NaGe3P3 [Pmc21], neutral Ge vacancy (next to 1 Ge and 3 P), 28-atom cell by GGA-PBE (remark: doubtful: the cell, or its vacuum, may be too small for this result) => calculated largest energy gap near the Fermi level 0.809 eV, calculated energy gap between occupied and unoccupied states 0.809 eV; vs observed: undoped NaGe3P3 (Pmc21): band gap 2.06 eV (powder, diffuse reflectance)
HfSSe [P3m1] by optB88-vdW => calculated largest energy gap near the Fermi level 0.238 eV, calculated energy gap between occupied and unoccupied states 0.238 eV